Computed values

alpha-Zr, (11-20)-oriented surface, 11.1 Å thin film | DFT (PBEsol) | mean nearest-neighbor separation: 3.033 angstrom | film thickness (nucleus to nucleus): 9.257 angstrom | shortest interatomic distance: 2.996 angstrom
ZrNCl [R-3m] | r²SCAN+rVV10 | hole effective mass m_h* harmonically averaged over directions: 0.956 m_e
Ga3PAsSb [Imm2, orthorhombic], (010)-oriented surface, 8.1 Å thin film | hybrid DFT (HSE06) | valence band maximum below the vacuum level: 5.04 eV
NaGaTe2 [I4/mcm, tetragonal], (101)-oriented surface, 13.0 Å thin film | DFT (r2SCAN) | valence band maximum below the vacuum level: 5.18 eV
PdNiSi4 [R-3m, rhombohedral], (11-20)-oriented surface, 7.9 Å thin film | DFT (PBEsol) | work function φ: 4.71 eV
CsMn2P2 [I4/mmm, tetragonal] | DFT (LDA) | magnetization M: 0.69 μB per atom
monoclinic HfO2 [P21/c, monoclinic] | DFT (PBE) (remark: doubtful: it includes the strain energy of another functional's geometry) | E_f: -3.46 eV/atom [experiment: formation enthalpy = -1145 kJ/mol (298 K, Barin thermochemical tables)]
cubic BaCl2, (111)-oriented surface, 16.7 Å thin film | DFT (r2SCAN) | mean nearest-neighbor separation: 3.164 angstrom | film thickness (nucleus to nucleus): 14.88 angstrom | shortest interatomic distance: 3.150 angstrom
InTe, two-dimensional structure | hybrid DFT (HSE06) | valence band maximum below the vacuum level: 5.75 eV
CsCl-type CsH [Pm-3m], (110) surface, 13.6 Å film | HSEsol | electron affinity χ: 0.75 eV
Ge2CO2 [I-4m2, tetragonal] | PBE+D3(BJ) | mean atomic volume: 12.3 Å^3/atom
L12 ScPd3 [Pm-3m, cubic], (111)-oriented surface, 4.6 Å thin film | DFT (PBE) | mean density of states in a window of roughly ±0.2 eV centred on E_F: 0.622 states/eV per atom
ZrTiSi2 [Pmn21, orthorhombic] | DFT (PBEsol) (remark: without LO-TO splitting) | highest phonon wavenumber at q = 0 (without LO–TO splitting): 434 1/cm
TaMoGe2Si2, (100) film, about 8 Å thick (on the ordered crystal's own axes) | DFT (PBEsol) | unit cell dimension a: 3.280 angstrom | unit-cell parameter b: 6.568 angstrom | mean nearest-neighbor separation: 2.581 angstrom | out-of-plane distance between the outermost atoms: 6.725 angstrom
InGa3Al2Sb6 [P3m1], neutral Al vacancy (site 1 of 2), 36-atom cell, from the pure elements | DFT (PBEsol) (remark: doubtful) | energy of formation: 2.14 eV
LaRu2P2 [I4/mmm, tetragonal], neutral Ru_{La}, 25-atom host supercell, chemical potentials taken from the elemental phases | MS2 (remark: doubtful: it includes the strain energy of another functional's geometry) | energy of formation: 4.42 eV
TaB2, film, in (11-20) orientation,, thickness of about 9 Å, with substitution of the outermost Ta by Mn | PW91 | work function φ: 5.36 eV
MgCdS2 [R3m, rhombohedral], (11-20)-oriented surface, 6.1 Å thin film | DFT (LDA) (remark: doubtful: it includes the strain energy of another functional's geometry) | E_surf: 0.67 J m⁻²
TiNbC2 [P4/mmm, tetragonal], (110)-oriented surface, 8.8 Å thin film | DFT (PBEsol) | mean nearest-neighbor separation: 2.118 angstrom | film thickness (nucleus to nucleus): 6.664 angstrom | shortest interatomic distance: 2.041 angstrom
HfSnO4 [Cmmm, orthorhombic], F_{O} (next to 1 Hf and 2 Sn), 1-in-16 replacement | AM05 (remark: doubtful: it includes the strain energy of another functional's geometry) | substitutional energy: 0.41 eV
NbSi2 [P3212, trigonal], neutral Va_{Nb}, supercell size: 27 atoms, chemical potential limit: Nb-rich | DFT (r2SCAN) | energy of formation: 4.23 eV
InGaAlP3 [P3m1, trigonal], neutral Ga_{Al}, 24-atom supercell | DFT (PBE) | calculated maximum gap around the Fermi energy: 0.965 eV | calculated energy gap between occupied and unoccupied states: 0.965 eV
CaNi2As2 [I4/mmm], (100) surface, 6.2 Å film | DFT (PBE) | work function φ: 4.02 eV
In2AlN3 [P3m1, trigonal], Hg_{Al}, 1-in-4 replacement | DFT (PBE) (remark: doubtful: it includes the strain energy of another functional's geometry) | substitutional energy: 5.21 eV